La6Mg23P (Fm-3m): calculated and measured properties

Volume: experiment: 26.12 Å³/atom (298 K, diffraction) | calculated: DFT-r2SCAN 25.97 Å³/atom